Calculated properties

| Compound | Symmetry | System | Theory | Remark | Result | measured |
|---|---|---|---|---|---|---|
| Sr<sub>3</sub>MnN<sub>3</sub> | P6<sub>3</sub>/m, hexagonal | (0001)-plane biaxial strain: +1%, cell clamped out of plane | DFT (PBEsol) | doubtful | DOS spin polarization near E<sub>F</sub> 54.82 % | - |
| Ba<sub>2</sub>CoB<sub>2</sub>O<sub>6</sub> | R-3m, rhombohedral | - | DFT-LDA | - | DOS spin polarization near E<sub>F</sub> -99.83 %; maximum local spin moment 2.516 μ_B | - |
| Ti<sub>4</sub>NbCo<sub>5</sub> | P4/mmm, tetragonal | at p = 12 GPa | r2SCAN meta-GGA | - | DOS spin polarization near E<sub>F</sub> 33.17 % | - |
| Ba2RuPbS6 | P4/mmm | at 3 GPa | HSE06 hybrid DFT | doubtful | DOS spin polarization near E<sub>F</sub> -48.58 % | - |
| NiFe3O6 | Cmmm | - | r2SCAN meta-GGA | not the ground state; doubtful | DOS spin polarization near E<sub>F</sub> -97.94 %; maximum local spin moment 2.613 μ_B | - |
| NbCu<sub>7</sub> | Fm-3m, cubic | -1.6% biaxial strain parallel to (001) | DFT (PBEsol) | - | DOS spin polarization near E<sub>F</sub> 21.64 % | - |
| La<sub>2</sub>Rh<sub>4</sub>NiAs<sub>3</sub> | P-4m2, tetragonal | - | HSE06 hybrid DFT | doubtful | DOS spin polarization near E<sub>F</sub> -33.16 %; maximum local spin moment 0.894 μ_B | - |
| V<sub>9</sub>O<sub>17</sub> | P-1, triclinic | -0.75% biaxial strain parallel to (001) | r2SCAN-L | - | DOS spin polarization near E<sub>F</sub> 97.38 % | - |
| Hf<sub>5</sub>Fe<sub>4</sub>Al | P4/mmm, tetragonal | - | DFT (PBEsol) | doubtful | DOS spin polarization near E<sub>F</sub> 44.84 % | - |
| Ni<sub>4</sub>Au<sub>5</sub> | I4/mmm, tetragonal | - | mBEEF | doubtful | DOS spin polarization near E<sub>F</sub> -59.86 % | - |
| Mn5Pt4Au | P4/mmm | - | DFT (PBEsol) | not the ground state; doubtful | DOS spin polarization near E<sub>F</sub> -25.68 % | - |
| Ti5Co4Ag | P4/mmm | +0.5% uniaxial strain along [110] | DFT (PBEsol) | doubtful | DOS spin polarization near E<sub>F</sub> 11.61 % | - |
| PbTi2ZrO6 | Fm-3m | at 8 GPa | WC | - | DOS spin polarization near E<sub>F</sub> 41.00 % | - |
| CeRu2As2 | I4/mmm | - | DFT (PBEsol) | - | DOS spin polarization near E<sub>F</sub> 46.15 %; maximum local spin moment 0.324 μ_B | - |
| UNi<sub>2</sub>P<sub>2</sub> | I4/mmm, tetragonal | uniaxially strained by +1.5% along [110] | DFT (PBEsol) | - | DOS spin polarization near E<sub>F</sub> 42.58 %; maximum local spin moment 1.407 μ_B; strain energy per atom 1.719 meV/atom; longitudinal stress in uniaxial tension (+) or compression (−) 2.828 GPa | - |
| U<sub>2</sub>Rh<sub>2</sub>Sn | P4/mbm, tetragonal | +3% biaxial strain parallel to (001) | DFT (PBEsol) | - | DOS spin polarization near E<sub>F</sub> 60.97 %; maximum local spin moment 1.140 μ_B; strain energy per atom 15.67 meV/atom; mean in-plane normal stress in the tension-positive convention 4.262 GPa | unstrained U2Rh2Sn (P4/mbm): ordered moment = 0.53 μB (for U) |